Computed values

cubic BaZrO3 (Pm-3m) was studied in PBE0, where its theoretical smallest direct gap equals 5.695 eV. Measurements on it find a smallest direct gap of 4.86 eV (cubic perovskite, UV-visible transmittance).